First-principles data

Formula	Space group	Case	Theory	Remark	Result	experimental value
platinum cobalt oxide PtCoO2	R-3m	-3% strain along [1-100], no Poisson relaxation	DFT (r2SCAN)	doubtful	E_strain 11.69 meV/atom	-
strontium tantalum oxide SrTa2O6	P4/mmm	(001) biaxial strain, ε = +2%	DFT (r2SCAN)	-	volume per atom 14.2 A^3/atom	unstrained SrTa2O6 (Pnma): volume 13.12 Å³/atom (diffraction)
hafnium zirconium tantalum selenide HfZrTaSe6	R3	-	DFT (PBEsol)	-	N(E) within ~0.2 eV of E_F 0.409 states/eV per atom	-
europium copper arsenide EuCuAs	I4_1md	-	DFT (PBEsol)	-	formation energy -0.87 eV per atom	-
intermetallic V3Mo4	I4/mmm	(110) biaxial strain, ε = +1.5%	DFT-LDA	-	N(E) within ~0.2 eV of E_F 0.640 states/eV per atom	-
intermetallic Ti8Fe3Ag	P4/mmm	-	HSE12s	-	N(E) within ~0.4 eV of E_F 0.610 states/eV per atom	-
rubidium yttrium indium iodide RbYIn2I6	R3	-	DFT (r2SCAN)	-	computed energy gap 2.72 eV	-
lanthanum gold scandium oxide LaAu2ScO4	C2/m	-	DFT (r2SCAN)	doubtful	orientationally averaged effective hole mass (harmonic average) 0.919 m_e	-
W2Mo2NbCrC6	Cm	-	DFT (r2SCAN)	-	N(E) within ~0.4 eV of E_F 0.332 states/eV per atom	-
Zr2SnS2Se4	P3m1	-	vdW-DF2	doubtful: it includes the strain energy of another functional's geometry	formation energy -1.11 eV per atom	-
NiPd2Co	I4/mmm	-	hybrid DFT (HSE06)	-	magnetic moment per atom 0.92 μB per atom	-
zinc indium aluminum oxide Zn4InAlO7	P6_3/mmc	-2.4% strain along [1-100], no Poisson relaxation	DFT (r2SCAN)	-	average nearest-neighbour interatomic distance 1.941 angstrom; shortest Zn nearest-neighbour distance 1.949 angstrom; longest Zn–neighbour distance in the first coordination sphere 1.972 angstrom	-
lanthanum palladium arsenide La2PdAs2	P6_3/mmc	-	DFT (r2SCAN)	-	formation energy -1.59 eV per atom	-
Ni2CuAl4	C2/m	-	hybrid DFT (HSE06)	-	formation energy -0.31 eV per atom	-
Na2CuSbS4	Amm2	(001) biaxial strain, ε = -3%	DFT (r2SCAN)	-	volume per atom 24.6 A^3/atom	-
ordered Hf0.25Ti0.75O2	Immm	-0.8% strain applied along the [100] axis	hybrid DFT (HSE06)	-	computed energy gap 3.60 eV	-